First-principles data

Pb3Bi2Te6 (space group C2/m) was studied in r2SCAN+rVV10, where its density equals 7.71 g/cm^3, its energy relative to competing phases equals 43 meV/atom and its E_coh per atom equals 3.02 eV/atom. Ge2Mo2N5 (space group R3m) was studied in r²SCAN, where its shear modulus equals 79 GPa and its elastic modulus equals 190 GPa. GeO4Te (space group P2_1/m) was studied in r2SCAN+rVV10, where its bulk modulus equals 38 GPa. Ge8S3Tl4 (space group R-3m) was studied in HSE06, where its calculated band gap Eg equals 0.69 eV. Within perturbation theory (r2SCAN), intermetallic LiNbTcBi (space group F-43m) (temperature: 300, bands: hse06, carriers: holes, doping: 19) is found to have a high-frequency dielectric constant used as input to AMSET of 29.0. BrGaTe (space group Pmn2_1) was studied in HSE06+D3, where its calculated band gap Eg equals 2.71 eV. hafnium orthosilicate (space group I4_1/amd) was studied in r²SCAN, where its cell volume per atom equals 10.8 Å³/atom. As measured, it has a volume of 10.73 Å³/atom (diffraction). Within HSE06, Be3N10Si5Zn2 (space group Pna2_1) is found to have a calculated band gap Eg of 6.29 eV. SrLaFe9Pt3InSb36 (space group P3) (temperature: 300) was studied in Boltzmann equation in r2SCAN, where its ⟨Γ/ω⟩ (phonon BTE, r2SCAN, 300 K) equals 1.50 %. magnesium cobalt hydride (Mg2CoH6) (space group P6_3mc) was studied in r²SCAN, where its formation energy from the elements equals -0.21 eV/atom. Sc5CN4 (space group I4/m) was studied in r²SCAN, where its formation energy from the elements equals -1.76 eV/atom. AsF2Ni4O8P (space group P2_1/c) (temperature: 300) was studied in Boltzmann equation in PET-OMat, on a structure that the potential relaxed and DFT didn't, where its mean lattice thermal conductivity κL at room temperature (BTE, machine learning potential) equals 2.55 W m⁻¹ K⁻¹, its κph at room temperature along the most thermally conductive direction, from the BTE using a machine learning potential (MLP) equals 2.84 W m⁻¹ K⁻¹, its lattice thermal conductivity along the least conductive direction at room temperature (BTE, machine-learned potential) equals 2.25 W m⁻¹ K⁻¹, its orientation-averaged phonon thermal conductivity at room temperature excluding phonon-isotope scattering (BTE with MLIP force constants) equals 2.56 W m⁻¹ K⁻¹, its avg. phonon linewidth/frequency (300 K, BTE, ML potential) equals 2.71 % and its relative coherence contribution to the lattice thermal conductivity at room temperature (BTE, machine-learned potential) equals 24.88 %. Within HSE06, lead niobate (space group Pbcn) is found to have a cell volume per atom of 13.7 Å³/atom. In the lab, PbNb2O6 (R3m) shows a volume of 13.62 Å³/atom (diffraction). Within r²SCAN, Nd3O14PbSn3Ta (space group P3_121) is found to have a bulk modulus of 174 GPa. Within r2SCAN, for the best-conducting or the mean polarisation, molybdenum(IV) oxide (space group I4_1/a) (remark: above a zero of ε1 at 0.55 eV that is too damped to count) is found to have an energy of the lowest-lying plasmon mode for the most conducting or the mean polarization of 11.17 eV. intermetallic Ni2ZnGa (space group Pmm2) was studied in r²SCAN, where its formation energy from the elements equals -0.24 eV/atom. Within PBEsol, Nb2N (space group I41/amd) is found to have a shear modulus of 115 GPa and an elastic modulus of 298 GPa. intermetallic TiW3 (space group Fm-3m) was studied in r²SCAN, where its bulk modulus equals 262 GPa. Within r²SCAN, CSiY3 (space group Pm-3m) is found to have a cell volume per atom of 22.1 Å³/atom. Within r²SCAN, H7N8W4 (space group R3m) is found to have a plasma frequency anisotropy ωp,mid/ωp,max along the principal axes of 1, a flat-surface solar absorptance of 75 %, a T_vis (daylight, 10 nm thick film) of 62 %, a localized surface plasmon resonance quality factor −ε1/ε2 at 633 nm of 0.00, a R(633 nm) of 25 % and a reflectance contrast between polarisations at 633 nm of 11 points. CaFSi3 (space group P-3m1) was studied in r²SCAN, where its shear modulus equals 57 GPa and its elastic modulus equals 140 GPa. Within HSE06, thallium gallium aluminum iodide (TlGa3Al4I16) (space group P2) is found to have a calculated direct gap Eg^dir of 3.93 eV. Na2BaGa2O2N2 (space group P42/m) was studied in r²SCAN, where its shear modulus equals 52 GPa and its elastic modulus equals 131 GPa. barium ruthenium oxide (BaRu2O6) (space group P-31m) was studied in r²SCAN, where its magnetic moment per atom equals 0.00 Bohr magnetons per atom.